DFT results

smithsonite (ZnCO3) (R-3c), +0.5% uniaxial strain along [1-100] by PET-MAD-S 1.6 (machine-learned potential) -> mean atomic volume 9.4 Å^3/atom [experimental value: unstrained ZnCO3 (R-3c): volume 9.39 Å³/atom (diffraction)]
monoclinic Cd1 Te2 Zn1 (Cm), +1.5% biaxial strain in the (001) plane by DFT (r2SCAN) -> m<sub>e</sub>* 0.10 m0
tetragonal Al2 Co1 Ru1 (P4/mmm), -1% uniaxial strain along [110] by DFT (PBEsol) -> average transverse strain 0.292 %
BaNiS2 (P4/nmm) by DFT (PBEsol) -> lattice parameter a 4.345 Å, c lattice constant 8.778 Å, ρ 5.214 g/cc, nearest-neighbor distance averaged over all atoms 2.482 Å [experimental value: a = 4.43, c = 8.893 Å (tetragonal, single crystal), density 4.94 g/cm³ (tetragonal, single crystal, directly measured density)]
tetragonal Al1 Li1 P4 Sn2 (I-4), at 3 GPa by DFT (PBE) -> lattice parameter a 5.611 Å, c lattice constant 11.36 Å, ρ 3.669 g/cc, nearest-neighbor distance averaged over all atoms 2.405 Å, minimum first-shell coordination distance d<sub>min</sub> of Al 2.369 Å, longest Al–neighbour distance in the first coordination sphere 2.369 Å
cubic As1 Bi1 Sr3 (Pm-3m) by hybrid DFT (HSE06) -> calculated minimum vertical band gap 0.207 eV
rock-salt PbSe (Fm-3m), +1.6% uniaxial strain along [110], other dimensions held by DFT (PBEsol) -> lowest q = 0 optical phonon frequency ν<sub>opt</sub> (minus sign if imaginary) 33.27 cm⁻¹
monoclinic C1 N2 Nb4 Si1 (C2/m), +3% biaxial strain in the (001) plane by DFT-LDA -> mean density of states in a window of roughly ±0.2 eV centred on E<sub>F</sub> 0.399 states/eV per atom, E<sub>strain</sub> 27.25 meV/atom, ⟨σ<sub>∥</sub>⟩ (tension positive) 10.57 GPa
monoclinic Ga1 In1 S3 (C2/m), +2% biaxial strain in the (100) plane by DFT (PBE) (remark: doubtful) -> harmonic mean of the directional hole effective masses 1.046 m0
trigonal Ni1 Sb2 Zn1 (P-3m1) by DFT (PBE) -> mean density of states in a window of roughly ±0.2 eV centred on E<sub>F</sub> 0.412 states/eV per atom, mean carrier speed at the Fermi energy 5.858 10⁵ m/s
rhombohedral S3 Sb2 (R-3m), -2.4% biaxial strain in the (0001) plane by r2SCAN+D3(BJ) -> calculated minimum vertical band gap 0.609 eV [experimental value: unstrained S3 Sb2 (Pnma): smallest direct gap 1.72 eV (single crystal, optical absorption)]
monoclinic Pt2 Si4 Ti1 Zr1 (Pm), +1.5% biaxial strain in the (010) plane by DFT (PBE) -> longest Pt–neighbour distance in the first coordination sphere 2.833 Å, ε<sub>zz</sub> (z normal to the (010) plane) -1.628 %